## intermetallic NiAl (Amm2, #38), initial space group Amm2
revPBE results
E_form: -0.45 eV/atom
experiment: NiAl (Pm-3m): formation enthalpy = -120 kJ/mol (thermochemical measurement)

## Ni2PtGeSi2 (Pmm2, #25)
r²SCAN results
E_form: -0.32 eV/atom

## intermetallic TaRu (R-3m, #166)
r²SCAN results
E_form: -0.03 eV/atom

## Pd2TeSe3 (Pc, #7)
optB86b-vdW results
remark: doubtful: it includes the strain energy of another functional's geometry
E_form: -0.26 eV/atom